{"formula": "half-Heusler IrTaGe", "xc": "HSE06", "calculated widest band gap in the vicinity of the Fermi level [eV]": 1.624, "calculated HOMO-LUMO gap [eV]": 1.624, "lab value": "band gap 1.64 eV (cubic half-Heusler (LiAlSi-type), ceramic, 300 K, UV-vis diffuse reflectance)"}
{"formula": "GeSi₈C", "sg": "#8", "case": "Sn substitutional on Si (site 5 of 8), dopant: Sn, 2.08%", "xc": "HSE06", "remark": "doubtful: the cell isn't fully relaxed", "calculated widest band gap in the vicinity of the Fermi level [eV]": 0.295, "calculated HOMO-LUMO gap [eV]": 0.295}
{"formula": "ordered Y₃Sc₀.₅In₀.₅N₄", "sg": "#10", "xc": "HSE06", "calculated widest band gap in the vicinity of the Fermi level [eV]": 1.430, "calculated HOMO-LUMO gap [eV]": 1.430}
{"formula": "ordered Mg₀.₂₅Cd₀.₅Zn₀.₂₅O", "sg": "#1", "case": "neutral Zn vacancy, simulation box of 32 atoms", "xc": "vdW-DF2", "calculated widest band gap in the vicinity of the Fermi level [eV]": 0.724, "calculated HOMO-LUMO gap [eV]": 0.000}
{"formula": "Ba₄NaB₃N₆", "sg": "#229", "case": "C substitutional on N, sublattice concentration 1/12", "xc": "HSE06", "remark": "doubtful: the run may have ended in a false, metastable or unconverged electronic or spin state", "calculated widest band gap in the vicinity of the Fermi level [eV]": 2.043, "calculated HOMO-LUMO gap [eV]": 0.000, "maximum local spin moment [Bohr magnetons]": 0.275}
{"formula": "trilithium niobate", "sg": "#31", "case": "neutral O self-interstitial, simulation box of 32 atoms", "xc": "PBEsol", "calculated widest band gap in the vicinity of the Fermi level [eV]": 4.045, "calculated HOMO-LUMO gap [eV]": 4.045}
{"formula": "M'-LuTaO4", "sg": "P2/c", "case": "Au substituting for Ta, 1 in 4", "xc": "MS2", "remark": "doubtful", "calculated widest band gap in the vicinity of the Fermi level [eV]": 2.027}
{"formula": "antiperovskite Na₃TeH", "case": "Sb substitutional on Te, sublattice concentration 1/8", "xc": "r2SCAN", "calculated widest band gap in the vicinity of the Fermi level [eV]": 2.580, "calculated HOMO-LUMO gap [eV]": 0.000}
{"formula": "ordered AlAs₀.₇₅Sb₀.₂₅", "sg": "#38", "xc": "r2SCAN", "calculated widest band gap in the vicinity of the Fermi level [eV]": 1.286, "calculated HOMO-LUMO gap [eV]": 1.286}
{"formula": "WCuBa₂O₆", "sg": "#139", "xc": "HSE06", "remark": "doubtful: a hybrid seldom loses a moment, so this one has probably kept a false state from its start", "calculated widest band gap in the vicinity of the Fermi level [eV]": 2.038, "calculated HOMO-LUMO gap [eV]": 0.000, "maximum local spin moment [Bohr magnetons]": 0.000}
{"formula": "potassium metathioborate", "sg": "#167", "xc": "r2SCAN+rVV10", "calculated widest band gap in the vicinity of the Fermi level [eV]": 3.120, "calculated HOMO-LUMO gap [eV]": 3.120}
{"formula": "HfTi2SiO8", "sg": "P2/m", "case": "neutral Si-on-Ti antisite, 48-atom cell", "xc": "DD-r2SCANH", "calculated widest band gap in the vicinity of the Fermi level [eV]": 3.804, "calculated HOMO-LUMO gap [eV]": 3.804}
{"formula": "ordered BeSe₀.₅Te₀.₅", "sg": "#115", "case": "neutral interstitial O atom, simulation box of 32 atoms", "xc": "r2SCAN", "calculated widest band gap in the vicinity of the Fermi level [eV]": 1.705, "calculated HOMO-LUMO gap [eV]": 1.705}
{"formula": "calcium metavanadate", "sg": "#12", "case": "Te substitutional on vanadium, dopant: Te, 16.7%", "xc": "r2SCAN", "remark": "doubtful: the cell isn't fully relaxed", "calculated widest band gap in the vicinity of the Fermi level [eV]": 2.207, "calculated HOMO-LUMO gap [eV]": 0.462}
{"formula": "4H-SnS2", "sg": "P63mc", "xc": "DD-RSH-CAM", "calculated widest band gap in the vicinity of the Fermi level [eV]": 2.498, "calculated HOMO-LUMO gap [eV]": 2.498, "lab value": "band gap 2.22 eV (4-layer polytype, optical absorption)"}
{"formula": "AlGa₂B₃As₆", "sg": "#8", "case": "neutral B self-interstitial, simulation box of 48 atoms", "xc": "HSE06", "calculated widest band gap in the vicinity of the Fermi level [eV]": 0.270, "calculated HOMO-LUMO gap [eV]": 0.270, "total magnetic moment per cell [Bohr magnetons]": 1, "maximum local spin moment [Bohr magnetons]": 0.174}
{"formula": "Sn2GeSi3N8", "sg": "C2/m", "case": "Al substituting for Si (6-fold site), 1 in 6", "xc": "DD-PBE0", "remark": "doubtful: the moment doesn't fit the electron count, so bands are partly filled on this k-mesh", "calculated widest band gap in the vicinity of the Fermi level [eV]": 1.778, "calculated HOMO-LUMO gap [eV]": 0.000, "total magnetic moment per cell [Bohr magnetons]": 0.778, "maximum local spin moment [Bohr magnetons]": 0.121}
{"formula": "CdZn2S2Se", "sg": "R3m", "case": "neutral Zn vacancy (next to 4 S), 24-atom cell", "xc": "HSE06", "calculated widest band gap in the vicinity of the Fermi level [eV]": 2.230, "calculated HOMO-LUMO gap [eV]": 0.000}
{"formula": "magnesium dioxide", "sg": "#205", "case": "Be substitutional on O, dopant: Be, 3.12%", "xc": "optB86b-vdW", "calculated widest band gap in the vicinity of the Fermi level [eV]": 2.709, "calculated HOMO-LUMO gap [eV]": 2.709, "lab value": "MgO2 (Pa-3): optical gap 4.41 eV (nanostructure, UV-Vis absorption)"}
{"formula": "Cd₂MgS₂Se", "sg": "#8", "case": "neutral S self-interstitial, simulation box of 36 atoms", "xc": "DSH", "calculated widest band gap in the vicinity of the Fermi level [eV]": 2.699, "calculated HOMO-LUMO gap [eV]": 2.699}
{"formula": "zinc molybdenum oxide", "sg": "#12", "case": "Cl substitutional on O (site 3 of 5), sublattice concentration 1/16", "xc": "HSE06", "calculated widest band gap in the vicinity of the Fermi level [eV]": 2.585, "calculated HOMO-LUMO gap [eV]": 2.585, "total magnetic moment per cell [Bohr magnetons]": 1, "lab value": "undoped ZnMoO4 (wolframite, P2/c): band gap 3.22 eV"}
{"formula": "β-diarsenic tritelluride", "sg": "#166", "case": "Zr substitutional on Te (6-fold site), sublattice concentration 1/21", "xc": "HSE06+D3(BJ)", "remark": "doubtful: the k-points may have missed a band edge, or a crossing of bands", "calculated widest band gap in the vicinity of the Fermi level [eV]": 0.464, "calculated HOMO-LUMO gap [eV]": 0.464, "lab value": "undoped As2Te3 (monoclinic, C2/m): band gap 1.0 eV (0 K)"}
{"formula": "BiAgF₄", "sg": "#109", "xc": "r2SCAN+SOC", "calculated widest band gap in the vicinity of the Fermi level [eV]": 2.898, "calculated HOMO-LUMO gap [eV]": 2.898}
{"formula": "PbSr₃Te₄", "sg": "#47", "case": "neutral Te self-interstitial, simulation box of 32 atoms", "xc": "HSE12s", "calculated widest band gap in the vicinity of the Fermi level [eV]": 1.881, "calculated HOMO-LUMO gap [eV]": 1.881}